First-principles data

DFT (PBEsol) run on monoclinic BeCdHg4Te8Zn2 [No. 8], external pressure of 4 GPa finished: mean atomic volume = 29 Å³/atom
HSE06 hybrid DFT run on orthorhombic KCO2H [No. 63] finished: mean atomic volume = 14 Å³/atom
AM05 run on trigonal AlAsInP [No. 156] finished: mean atomic volume = 25 Å³/atom
r2SCAN meta-GGA run on orthorhombic CHfN2Zr3 [No. 44] finished: mean atomic volume = 14 Å³/atom
r2SCAN+D3(BJ) run on GeH3Cl [Cmc21], at 2 GPa finished: mean atomic volume = 14 Å³/atom
HSE06 hybrid DFT run on rhombohedral C4Hf5Se [No. 166] finished: mean atomic volume = 14 Å³/atom
DFT (PBEsol) run on Ti2NbAl5 [I4/mmm] finished: mean atomic volume = 16 Å³/atom
OFR2 run on alpha-chromium metal finished: mean atomic volume = 11 Å³/atom; vs experiment: volume 11.99 Å³/atom (diffraction)
SevenNet-l3i5 (machine-learned potential) run on hexagonal vanadium(II) oxide [No. 189] (remark: doubtful: it relaxed to a cell whose proportions differ from the given one's by over 8%) finished: mean atomic volume = 12 Å³/atom; vs experiment: VO (Fm-3m): volume 8.57 Å³/atom (diffraction)
HSE06 hybrid DFT run on BeZnSiGeAs4 [C2], I-4 order finished: mean atomic volume = 21 Å³/atom
HSE06+D3 run on C2N2Te [Cmce] finished: mean atomic volume = 23 Å³/atom
rVV10 run on monoclinic C7H5P [No. 7], under uniaxial strain of +0.5% in the [010] direction finished: mean atomic volume = 12 Å³/atom
r2SCAN meta-GGA run on Hg3S2Te [Cm] finished: mean atomic volume = 29 Å³/atom
PET-OMat-S (machine-learned potential) run on orthorhombic HfO8Ti2V [No. 21] finished: mean atomic volume = 12 Å³/atom
PET-OMat-S (machine-learned potential) run on trigonal GaGeV [No. 151] finished: mean atomic volume = 15 Å³/atom
r2SCAN meta-GGA run on tetragonal CdCoGa2Sr [No. 123] finished: mean atomic volume = 21 Å³/atom
GFN1-xTB (tight binding) run on MoS2 [R-3m] (remark: doubtful: it relaxed to a cell whose proportions differ from the given one's by over 8%) finished: mean atomic volume = 19 Å³/atom; vs experiment: MoS2 (R3m): volume 17.61 Å³/atom (diffraction)
PET-OMat-S (machine-learned potential) run on rhombohedral Cr3Ge2Mo3 [No. 155] finished: mean atomic volume = 14 Å³/atom
DFT-LDA run on trigonal Co2Sn3 [No. 164] finished: mean atomic volume = 17 Å³/atom
r2SCAN+D3(BJ) run on Ti2S3Te [P3m1] finished: mean atomic volume = 21 Å³/atom
DFT (PBEsol) run on OsRuRh8 [P2/m] finished: mean atomic volume = 14 Å³/atom
DFT (PBEsol) run on Cd2As2O7 [P-1] finished: mean atomic volume = 14 Å³/atom; vs experiment: Cd2As2O7 (C2/m): volume 13.55 Å³/atom (293 K, diffraction)
r2SCAN meta-GGA run on Mg2Sc2Pd3Pt9 [I4/mmm] finished: mean atomic volume = 15 Å³/atom
PET-OMat-S (machine-learned potential) run on rhombohedral AgAu2CuIn2 [No. 160] finished: mean atomic volume = 22 Å³/atom